Simulation summary

In experiments on Li2AgGe (R-3m) at ambient pressure, the volume is 15.20 Å³/atom (150 K, diffraction).
Task: estimate the PET-OMAD-S (machine-learned potential) result for Li₂AgGe (#166) (under 3 GPa pressure).
Answer: atomic volume 14 Å3/atom